{"compound": "W4S3Se5", "space_group": "Cm", "system": "-0.75% biaxial strain in the (100) plane", "method": "GFN1-xTB (tight binding)", "remark": "doubtful", "electron effective mass [m_e]": 0.57}
{"compound": "Fe6PtNi", "space_group": "P4/mmm", "system": "biaxial ε_∥ = -1%, (001) plane", "method": "GGA-PBEsol", "DOS within ~0.2 eV of E_F [states/eV per atom]": 1.001, "spin polarisation of the electronic states near the Fermi level [%]": -56.01, "largest local spin magnetic moment μ_spin [Bohr magnetons]": 2.659}
{"compound": "ScTaO4", "space_group": "Cmmm", "system": "-3% biaxial strain in the (100) plane", "method": "GGA-PBEsol", "volume [Å^3/atom]": 11.3}
{"compound": "HfZr3S8", "space_group": "P-43m", "method": "r2SCAN+rVV10", "electron effective mass [m_e]": 0.45}
{"compound": "ScVGaAs", "space_group": "Pmn21", "system": "at 8 GPa", "method": "GGA-PBEsol", "cell length a [Å]": 3.661, "unit-cell edge length b [Å]": 6.563, "length of lattice vector c [Å]": 5.066, "calculated density [g/cc]": 6.563, "⟨d_NN⟩ [Å]": 2.511, "shortest As nearest-neighbour distance [Å]": 2.506}
{"compound": "α-GaN", "system": "biaxial ε_∥ = -1.2%, (11-20) plane", "method": "GGA-PBEsol", "calculated VBM–CBM gap [eV]": 1.98, "experimental value": "unstrained GaN (2H, P63mc): band gap = 3.4 eV"}
{"compound": "NbNiCo2", "space_group": "P4/mmm", "method": "GGA-PBEsol", "intraband plasma energy for polarisation parallel to the c axis [eV]": 3.585, "mean ρ_0 × λ over crystal directions [10⁻¹⁶ Ω m²]": 13.98, "basal-plane ρλ [10⁻¹⁶ Ω m²]": 12.88, "c-axis resistivity scaling figure of merit (ρ_0λ) [10⁻¹⁶ Ω m²]": 16.86}
{"compound": "Al3P3As8", "space_group": "P-6", "method": "PET-OMat-S (machine-learned potential)", "remark": "without LO-TO splitting", "maximum zone-center phonon frequency (no LO-TO splitting) [cm-1]": 390}
{"compound": "CaCdAsBr", "space_group": "Pmm2", "system": "under an applied pressure of 2 GPa", "method": "GGA-PBE", "remark": "without LO-TO splitting", "maximum zone-center phonon frequency (no LO-TO splitting) [cm-1]": 201}
{"compound": "As2S3", "system": "sheet, +2% uniaxial strain in its plane, at right angles to a shortest lattice vector, other dimensions held", "method": "GGA-PBEsol", "ionization energy [eV]": 5.67}
{"compound": "SiO2", "space_group": "C2", "system": "-3% [010] uniaxial strain", "method": "MACE-MPA-0+D3(BJ) (machine-learned potential)", "strain energy [meV/atom]": 3.170, "uniaxial normal stress (compression negative) [GPa]": -1.903}
{"compound": "Ga2SeTe2", "system": "2D slab, using the Sb2SeTe2 cell parameters", "method": "GGA-PBEsol", "work function φ [eV]": 5.44}
{"compound": "SnPbSeTe", "space_group": "Pmn21", "system": "at 6 GPa", "method": "rev-vdW-DF2", "maximum distance from Sn to its first-shell neighbors [Å]": 2.848, "relative change in volume ΔV/V_0 [%]": -13.10}
{"compound": "Lu4Ti3O12", "space_group": "R-3", "method": "GGA-PBEsol", "volume [Å^3/atom]": 11.0}
{"compound": "K2Ag2SiGeO6", "space_group": "C2", "method": "GGA-PBEsol", "cell length a [Å]": 6.151, "unit-cell edge length b [Å]": 11.13, "length of lattice vector c [Å]": 5.187, "calculated density [g/cc]": 4.621, "⟨d_NN⟩ [Å]": 1.932, "conventional unit-cell parameter β [degrees]": 96.65}
{"compound": "Hf6BSnSi", "space_group": "P-6", "system": "using the Ti6BSnSi cell parameters", "method": "WC", "DOS within ~0.2 eV of E_F [states/eV per atom]": 0.604}
{"compound": "K2TeBr6", "space_group": "Fm-3m", "system": "under an applied pressure of 2 GPa", "method": "GGA-PBE", "direction-averaged hole mass m_h (harmonic mean) [m_e]": 1.415}
{"compound": "stannite Cu2HgSnSe4", "space_group": "I-42m", "system": "+1.5% uniaxial strain along [001]", "method": "SevenNet-l3i5 (machine-learned potential)", "strain energy [meV/atom]": 0.549, "uniaxial normal stress (compression negative) [GPa]": 0.466}
{"compound": "YInSnMoS8", "space_group": "I-4m2", "system": "under an applied pressure of 4.5 GPa", "method": "GGA-PBEsol", "cell length a [Å]": 8.460, "length of lattice vector c [Å]": 7.766, "calculated density [g/cc]": 4.032, "⟨d_NN⟩ [Å]": 2.321, "shortest Mo nearest-neighbour distance [Å]": 2.148, "maximum distance from Mo to its first-shell neighbors [Å]": 2.148}
{"compound": "CdHgV4O8", "space_group": "F-43m", "method": "DFT-LDA", "remark": "not the ground state", "calculated density [g/cc]": 6.746, "⟨d_NN⟩ [Å]": 2.015, "cell length a [Å]": 8.594, "⟨d⟩ from the Hg site to its 4 NNs [Å]": 2.193}
{"compound": "GdIr4Ge2", "space_group": "P4_2/mnm", "method": "PBE+U", "magnetization M [Bohr magnetons per atom]": 1.00}
{"compound": "HfTiMo2Si8", "space_group": "Pm", "system": "biaxial ε_∥ = -0.8%, (100) plane", "method": "r²SCAN", "volume [Å^3/atom]": 14.6}
{"compound": "Zr2InC MAX phase", "method": "GGA-PBEsol", "volume [Å^3/atom]": 17.8}
{"compound": "zinc-blende ZnSe", "space_group": "F-43m", "system": "-2.4% uniaxial strain along [110]", "method": "GGA-PBEsol", "volume [Å^3/atom]": 22.2, "experimental value": "unstrained ZnSe (F-43m): volume = 22.76 Å³/atom (diffraction)"}